Calculated properties

Ni substituting for Ru in FeSi-type RuSi (P213) (1 in 32) was studied in GGA-PBE, where its lattice constant a equals 4.729 Å, its mean distance from the doped site to its 13 nearest neighbours equals 2.675 Å and its change in volume per atom equals -0.434 %.
Within GGA-PBE, a manganese-for-iron substitution (Mn_Fe) in PdFe (R-3m) (25% Mn) is found to have a lattice constant a of 2.749 Å, a lattice constant c of 13.00 Å, a mean distance from the doped site to its 12 nearest neighbours of 2.717 Å and a change in volume per atom of 1.857 %.
Within GGA-PBEsol, Pd7Se2 (P2_1/c) is found to have a lattice constant a of 5.529 Å, a lattice constant b of 5.346 Å, a lattice constant c of 9.355 Å, a density of 10.87 g/cm³, a mean distance to the nearest neighbour of 2.456 Å and a β of the conventional cell of 93.68 °. Measurements on it find a = 5.495, b = 5.37, c = 9.441 Å (diffraction, on the paper's own axes).
Within GGA-PBE, TiCoGa5 (P4/mmm) is found to have a lattice constant a of 4.087 Å and a lattice constant c of 6.520 Å.
Within GGA-PBEsol, a phosphorus-for-nitrogen substitution (P_N) in Ta2N (ditantalum nitride) (P-3m1) (1 in 9) is found to have a lattice constant a of 3.120 Å, a lattice constant c of 4.843 Å, a mean distance from the doped site to its 6 nearest neighbours of 2.314 Å and a change in volume per atom of 3.280 %.
Within PBE+D3(BJ), ordered W0.75Mo0.25Se2 (Pmm2) is found to have a lattice constant a of 3.280 Å, a lattice constant b of 12.77 Å and a lattice constant c of 5.682 Å.
ordered Hg0.5Zn0.5O (P3m1) was studied in GGA-PBEsol, where its lattice constant a equals 3.325 Å, its lattice constant c equals 5.921 Å, its density equals 8.730 g/cm³, its mean distance to the nearest neighbour equals 2.007 Å and its shortest distance between two atoms equals 1.908 Å.
M'-yttrium tantalate was studied in GGA-PBE, where its lattice constant a equals 5.147 Å, its lattice constant b equals 5.534 Å and its lattice constant c equals 5.333 Å. As measured, it has a = 5.11, c = 5.292 Å (XRD, on the paper's own axes).
Within GGA-PBE, InGa2N3 (Cmc2_1) is found to have a lattice constant a of 10.02 Å, a lattice constant b of 5.782 Å, a lattice constant c of 5.400 Å, a density of 6.288 g/cm³, a mean distance to the nearest neighbour of 2.006 Å and a shortest distance between two atoms of 1.971 Å.
Within GGA-PBEsol, a copper-for-nickel substitution (Cu_Ni) in MnNiF4 (Cmmm) (1 in 4) is found to have a lattice constant a of 6.650 Å, a lattice constant b of 6.689 Å, a lattice constant c of 3.175 Å, a mean distance from the doped site to its 6 nearest neighbours of 2.089 Å and a change in volume per atom of 0.017 %.
A carbon-for-nitrogen substitution (C_N) in ordered W0.5Mo0.5N (P6_3/mmc) (1 in 16) was studied in GGA-PBEsol, where its lattice constant a equals 2.841 Å, its lattice constant c equals 11.37 Å, its mean distance from the doped site to its 6 nearest neighbours equals 2.153 Å and its change in volume per atom equals 0.192 %.
Ge substituting for P in In4PAs2Sb (P3m1) (1 in 4) was studied in r²SCAN, where its lattice constant a equals 4.342 Å, its lattice constant c equals 14.46 Å, its mean distance from the doped site to its 4 nearest neighbours equals 2.603 Å and its change in volume per atom equals 0.247 %.